| Compound | Space group | Case | Method | Remark | Result | observed |
|---|---|---|---|---|---|---|
| NaSbI₄ | P2/c, No. 13 | - | r²SCAN+rVV10 | - | shear modulus 6 GPa; Young's modulus 16 GPa | - |
| La₃CuO | Cmcm, No. 63 | - | r2SCAN | - | calculated band gap 0.00 eV | - |
| Gd₂Si₂O₇ | Pnma, No. 62 | - | HSE06 | - | calculated band gap 6.87 eV | - |
| RbVO₃ | Pbcm, No. 57 | (1 2 0) face | r²SCAN+rVV10 | - | surface energy 0.36 J/m2 | - |
| D019 Sc₃In | - | (101̄0) face | r2SCAN | - | surface energy 1.27 J/m2 | - |
| TaRu₂ | Pnma, No. 62 | (0 1 1) face | r2SCAN | - | surface energy 3.02 J/m2 | - |
| Pt₃Bi₄S₂ | P31m, No. 157 | - | r²SCAN+rVV10 | - | formation energy -0.24 eV/atom | - |
| Y₃₆W₅TeO₇₂ | P1̄, No. 2 | - | r2SCAN | - | formation energy -3.59 eV/atom | - |
| vacancy-ordered double perovskite Rb2PdBr6 | Fm-3m | - | r²SCAN+rVV10 | - | density 4.59 g/cm³; energy above competing phases -82 meV/atom; cohesive energy 2.82 eV/atom | - |
| Ti7TaC8 | Fm-3m | - | r2SCAN | - | formation energy -0.98 eV/atom | - |
| Rb2AgNbSe4 | Fddd | - | an optimally tuned hybrid (PBE-based) | - | tuned share of exact exchange at short range 30.0 %; spread of the Wannier function that it's tuned on 2.64 Å² | - |
| Heusler Cu₂ZrAl | - | (1 1 0) face | RPBE | - | adsorption energy of OH by RPBE -1.41 eV; adsorption energy of Cl by RPBE -2.06 eV; adsorption energy of Cl less that of OH by RPBE -0.647 eV | - |
| norsethite BaMg(CO₃)₂ | R3̄c, No. 167 | - | derived from HSE06, and from the study of self-trapping (r²SCAN+rVV10, with the carrier's self-interaction removed), with any spin-orbit correction | - | calculated band gap, with any spin-orbit shift, less the depth of the self-trapped hole's level 4.20 eV | - |
| Pb₂CdO₂Cl₂ | C2/m, No. 12 | - | r²SCAN+rVV10 | - | shear modulus 16 GPa; Young's modulus 42 GPa | - |
| Pt₇Ge | Fm3̄m, No. 225 | - | r2SCAN | - | magnetic moment 0.00 μB/atom | - |
| Sc₅SbTe₅ | Cm, No. 8 | - | r2SCAN | - | shear modulus 35 GPa; Young's modulus 86 GPa | - |
| mullite-type PrMn₂O₅ | - | - | HSE06 | 4f moments left out | magnetic moment 0.00 μB/atom | - |
| Hf₂V₃Co | R3̄m, No. 166 | (101̄7) face, spin polarisation off | r2SCAN | - | work function 3.74 eV | - |
| TaGe32Si31 | P-43m | - | r2SCAN | - | formation energy 0.06 eV/atom | - |
| In₃GaAl₈P₁₂ | P1, No. 1 | - | r2SCAN | - | volume 21.6 Å³/atom | - |
| Mg4CdSe5 | P3m1 | Na on Cd's site | the study of a defect (r²SCAN+rVV10, against HSE06's band edges, with one trapped carrier's self-interaction removed) | - | defect's formation energy in mid-gap, under the growth that favours it 0.39 eV | - |
| NaFeTi₃O₈ | Cm, No. 8 | - | r²SCAN+U | - | bulk modulus 186 GPa | - |
| FeCo₇ | Fm3̄m, No. 225 | - | r²SCAN, from the Fermi surface | - | mean plasma frequency 7.06 eV | - |
| Ti₃AlC₂ MAX phase | - | (101̄0) face | r2SCAN | - | work function 3.93 eV | - |
| CeRhZn₂ | Cmcm, No. 63 | - | r2SCAN | - | formation energy -0.62 eV/atom | - |
| V₅Te₄ | C2/m, No. 12 | - | r²SCAN+rVV10 | - | volume 21.9 Å³/atom | - |
| LaAuSb2 | P4/nmm | - | PBEsol | - | calculated band gap 0.00 eV | band gap 0 eV (a metal, no gap) |
| YCo3B2 | P6/mmm | (0001) surface, no spin | RPBE | - | surface energy 2.17 J/m2 | - |
| ScPd₂Sn₂ | Pmmn, No. 59 | (0 1 0) face | r2SCAN | - | surface energy 0.98 J/m2 | - |
| spinel CdAl₂Se₄ | - | - | r2SCAN | - | bulk modulus 71 GPa | CdAl2Se4 (I-4): bulk modulus 52.1 GPa (at room temperature, by high-pressure x-ray diffraction) |
| ZrGe | Pnma, No. 62 | - | r2SCAN | - | bulk modulus 132 GPa | - |
| Mo₅B₃ | I4/mcm, No. 140 | (0 0 1) face | r2SCAN | - | surface energy 3.03 J/m2 | - |